Simulation summary

Calculations on an ultrathin sheet of germanium telluride (GeTe) with revPBE yield a hole mass (harmonic mean over directions) of 0.141 m_e. Calculations on WMo3Te8 (#6) (under biaxial strain of +2% in the (001) plane) with PBE+D3(BJ) yield a density of states within about 0.4 eV of the Fermi level of 0.368 states/eV per atom, an energy relative to the unstrained cell of 8.908 meV/atom and a mean in-plane stress, positive in tension of 3.024 GPa. With DFT (LDA), we obtain for V2W3C2N3 (#6) (under biaxial strain of +1.5% in the (001) plane) a longest distance from W to its first shell of neighbours of 2.173 Å and a strain normal to the (001) plane of -0.727 %. In experiments on AlAs (sphalerite, F-43m), the electronic permittivity is 8.16 (extrapolated to high frequency). Calculations on wurtzite aluminum arsenide (#186) with DFT (LDA) yield a lowest optical phonon at the zone centre (negative if imaginary) of 67.85 cm⁻¹ and a mean electronic relative permittivity of 9.482. Calculations on tellurium dibromide (TeBr2) (#136) (2 GPa) with DFT (LDA) yield a mean electron effective mass of 0.32 m_e. Calculations on monoclinic cobalt monogermanide (under biaxial strain of +3% in the (001) plane) with DFT-PBE yield a longest distance from Ge to its first shell of neighbours of 2.620 Å and a strain normal to the (001) plane of -1.770 %. Calculations on Ta2PtNiSi2 (#11) with revPBE (remark: doubtful: it includes the strain energy of another functional's geometry) yield a formation energy of -0.66 eV/atom. With DFT-r2SCAN, we obtain for SrFe2ZrO6 (#123) (6 GPa) (remark: doubtful: the run may have ended in a false, metastable or unconverged electronic or spin state) a density of states within about 0.2 eV of the Fermi level of 0.398 states/eV per atom, a spin polarisation near the Fermi level of -49.71 % and a largest spin moment on one atom of 2.056 μB. With PBE+D3(BJ), we obtain for NiO2 (R-3m) (-1.2% biaxial strain in the (0001) plane) a mean electron effective mass of 1.03 m_e. As measured, CuI (P63mc) has a volume of 28.51 Å³/atom (diffraction). With DFT-PBE, we obtain for wurtzite CuI (P63mc) a volume of 28.1 Å³/atom. Experiment gives Ga2AlN3 (alloy, P63mc) a band gap of 4.09 eV (film, photoluminescence peak). Calculations on Ga2AlN3 (#156) with HSE06@PBE yield a calculated band gap of 3.69 eV. Calculations on WReS4 (#187) (2 GPa) with PBE+D3(BJ) yield a lattice constant a of 3.119 Å, a lattice constant c of 11.78 Å, a density of 8.334 g/cm³, a mean distance to the nearest neighbour of 2.397 Å and a mean distance from the W site to its 6 nearest neighbours of 2.400 Å. Calculations on a sheet of ZrSe2 with DFT-PBEsol yield a mean distance to the nearest neighbour of 2.675 Å, a height between the outermost atoms of 3.155 Å, a lattice constant a of 3.741 Å and a mean distance from the Zr site to its 6 nearest neighbours of 2.675 Å. With PBE+U, we obtain for Sr2Lu2Mn4O11 (#65) a formation energy of -2.75 eV/atom. With DFT-PBEsol, we obtain for NaCsGeCl6 (#216) a shear modulus (Hill average) of 7.73 GPa, a Young's modulus (Hill average) of 20.04 GPa, an elastic constant C11 of 30.62 GPa, an elastic constant C12 of 9.28 GPa and an elastic constant C44 of 6.22 GPa. When TiO2 (TiO2(B)) is measured, the band gap is 3.0 eV (n-type). Calculations on titanium dioxide (TiO2) (#29) (6 GPa) with DFT-HSE06 yield a calculated band gap of 4.28 eV.